Computed values

| formula | space group | experiment | functional | result |
|---|---|---|---|---|
| HgSO4 | Pmn21 | a = 6.581, b = 4.785, c = 4.821 Å (diffraction, on the paper's own axes) | DFT (r2SCAN) | lattice constant a 6.627 Å; lattice constant b 4.797 Å; lattice constant c 4.849 Å |
| ErVO4 | I41/amd | a = 7.1, c = 6.279 Å (zircon) | vdW-DF-cx | lattice constant a 7.065 Å; lattice constant c 6.223 Å |
| Lu5In3 | P63/mcm | - | PBE+D3 | lattice constant a 8.790 Å; lattice constant c 6.272 Å |
| PrPt2 | Fd-3m, No. 227 | a = 7.711 Å (MgCu2 type) | DFT (PBE) | lattice constant a 7.838 Å |
| marcasite FeTe2 | Pnnm, No. 58 | a = 5.26 Å (ε, oP6, on the paper's own axes) | PBE+D3 | lattice constant a 5.187 Å; lattice constant b 6.185 Å; lattice constant c 3.845 Å |
| calcite-type GaBO3 | - | a = 4.566, c = 14.176 Å (100 K, diffraction) | DFT (PBE) | lattice constant a 4.626 Å; lattice constant c 14.427 Å |
| spinel ZnFe2O4 | - | a = 8.45 Å (spinel, ceramic, 295 K, X-ray diffraction) | revPBE | lattice constant a 8.564 Å |
| Ba6Ge25 | P4132, No. 213 | a = 14.563 Å (298 K, XRD) | RPBE | lattice constant a 14.990 Å |
| BaLa2ZnO5 | I4/mcm, No. 140 | a = 6.91, c = 11.598 Å (diffraction) | RPBE | lattice constant a 7.013 Å; lattice constant c 11.830 Å |
| Ba2InSbSe5 | Cmc21, No. 36 | a = 4.305, b = 18.968, c = 13.034 Å (153 K, diffraction, on the paper's own axes) | B3LYP | lattice constant a 4.373 Å; lattice constant b 19.699 Å; lattice constant c 13.557 Å |
| B31 RhGe | - | a = 5.7, b = 3.25, c = 6.48 Å (diffraction, on the paper's own axes) | DFT (PBEsol) | lattice constant a 5.661 Å; lattice constant b 3.254 Å; lattice constant c 6.438 Å |
| kyawthuite (BiSbO4) | - | b = 4.889 Å (powder XRD, on the paper's own axes) | BEEF-vdW | lattice constant a 12.202 Å; lattice constant b 5.003 Å; lattice constant c 5.638 Å; cell angle β 104.49 degrees |
| NaBrO3 | P213, No. 198 | a = 6.707 Å (diffraction) | B3LYP | lattice constant a 6.789 Å |
| antifluorite K2Se | - | a = 7.692 Å (antifluorite) | DFT-LDA | lattice constant a 7.454 Å |
| Cs5P5Se12 | P-4 | a = 13.968, c = 7.546 Å (292 K, diffraction) | DFT-LDA | lattice constant a 13.505 Å; lattice constant c 7.316 Å |
| tetragonal Na3SbS4 | P-421c, No. 114 | a = 7.167, c = 7.299 Å (298 K, powder XRD) | AM05 | lattice constant a 7.181 Å; lattice constant c 7.323 Å |
| HoPt2 | Fd-3m | a = 7.591 Å (powder X-ray diffraction) | optB88-vdW | lattice constant a 7.666 Å |
| Li2MoO3(TeO3) | P21/c, No. 14 | - | DFT (PBEsol) | lattice constant a 5.338 Å; lattice constant b 13.065 Å; lattice constant c 8.414 Å; cell angle β 124.96 degrees |
| ScCu2 | I4/mmm | - | SCAN | lattice constant a 3.262 Å; lattice constant c 8.271 Å |
| θ-Fe4Al13 | - | a = 15.495, b = 8.084, c = 12.491 Å (monoclinic, powder XRD, on the paper's own axes) | DFT (r2SCAN) | lattice constant a 15.337 Å; lattice constant b 7.990 Å; lattice constant c 12.320 Å; cell angle β 107.78 degrees |
| cubic CoO | Fm-3m, No. 225 | a = 4.26 Å (298 K) | DFT (r2SCAN) | lattice constant a 4.232 Å |
| Heusler Ni2TiGa | - | a = 5.88 Å (diffraction) | BEEF-vdW | lattice constant a 5.919 Å |
| B2 RhGa | Pm-3m, No. 221 | a = 3.006 Å (B2) | r²SCAN+D3 | lattice constant a 2.989 Å |
| L21 Co2FeSi | - | a = 5.64 Å (bulk) | LAK | lattice constant a 5.680 Å |
| cubic double perovskite Ba2ZnWO6 | - | a = 8.122 Å (experimental value quoted from Iwakura et al.) | SCAN | lattice constant a 8.110 Å |
| Rb2In2(Te4O10)(TeO3)2 | P-1 | - | r²SCAN+rVV10 | lattice constant a 5.758 Å; lattice constant b 7.552 Å; lattice constant c 11.132 Å; cell angle α 79.58 degrees; cell angle β 89.30 degrees; cell angle γ 70.06 degrees |
| L12 YPt3 | Pm-3m, No. 221 | a = 4.075 Å (ordered Cu3Au type) | SCAN | lattice constant a 4.064 Å |
| CsTbCdSe3 | Cmcm, No. 63 | a = 4.261, b = 15.832, c = 11.11 Å (153 K, diffraction, on the paper's own axes) | vdW-DF-cx | lattice constant a 4.233 Å; lattice constant b 15.783 Å; lattice constant c 11.012 Å |
| Fe2(SeO3)3 | P63/m, No. 176 | a = 7.872, c = 7.326 Å (single crystal, single-crystal X-ray diffraction) | revPBE | lattice constant a 8.347 Å; lattice constant c 7.598 Å |
| tetragonal Pt2Si | - | a = 3.93, c = 5.92 Å (ZrH2 type) | OFR2 | lattice constant a 3.929 Å; lattice constant c 5.960 Å |
| α-LiZnPO4 | - | - | r²SCAN+D3 | lattice constant a 17.161 Å; lattice constant b 9.676 Å; lattice constant c 16.943 Å; cell angle β 111.14 degrees |
| K2Mg(CO3)2 | R-3m, No. 166 | a = 5.155, c = 17.31 Å (298 K, synchrotron powder XRD) | vdW-DF3-opt2 | lattice constant a 5.166 Å; lattice constant c 17.008 Å |